| Crystal | Space group | System | measured | Method | Result |
|---|---|---|---|---|---|
| SnGe3O8 | C2/m | neutral O interstitial, 36-atom cell | - | DFT-r2SCAN | calculated width of the largest electronic gap close to E_F 2.331 eV; calculated gap between the highest occupied and lowest unoccupied levels 2.331 eV |
| Mg3HgZn2Te6 | P3m1, trigonal | - | - | DFT-HSE06 | calculated width of the largest electronic gap close to E_F 1.527 eV; calculated gap between the highest occupied and lowest unoccupied levels 1.527 eV |
| ordered In0.75Al0.25As | Pm, monoclinic | - | - | r2SCAN+D3(BJ)-ATM | calculated width of the largest electronic gap close to E_F 0.654 eV; calculated gap between the highest occupied and lowest unoccupied levels 0.654 eV |
| Ca2SnO4 | Pbam, orthorhombic | magnesium dopant on a tin site, 1 of 4 replaced | undoped Ca2SnO4 (Pbam): band gap = 5.05 eV | r2SCAN+rVV10 | calculated width of the largest electronic gap close to E_F 3.271 eV; calculated gap between the highest occupied and lowest unoccupied levels 0.000 eV |
| tetragonal perovskite SrHfO3 | - | potassium dopant on a strontium site, 1 of 6 replaced | undoped SrHfO3 (cubic perovskite, Pm-3m): band gap = 6.1 eV | DFT-HSE06 | calculated width of the largest electronic gap close to E_F 5.377 eV; calculated gap between the highest occupied and lowest unoccupied levels 0.000 eV; net spin magnetization integrated over the cell 1 μB; maximum local spin moment 0.110 μB |
| ordered GeS0.125Se0.625Te0.25 | Pm, monoclinic | - | - | r2SCAN+rVV10 | calculated width of the largest electronic gap close to E_F 0.934 eV; calculated gap between the highest occupied and lowest unoccupied levels 0.934 eV |
| KThCuS3 | Cmcm, orthorhombic | neutral copper antisite on the sulfur site (5-fold site), 36-atom simulation cell | undoped KThCuS3 (Cmcm): band gap = 2.95 eV (optical measurement) | DFT-HSE06 | calculated width of the largest electronic gap close to E_F 1.591 eV; calculated gap between the highest occupied and lowest unoccupied levels 0.799 eV; net spin magnetization integrated over the cell 1 μB; maximum local spin moment 0.087 μB |
| zircon-type LaVO4 | - | strontium dopant on a lanthanum site, 1 of 6 replaced | undoped LaVO4 (monoclinic monazite, P21/c): band gap = 3.5 eV (powder) | DFT-r2SCAN | calculated width of the largest electronic gap close to E_F 3.428 eV; calculated gap between the highest occupied and lowest unoccupied levels 0.000 eV |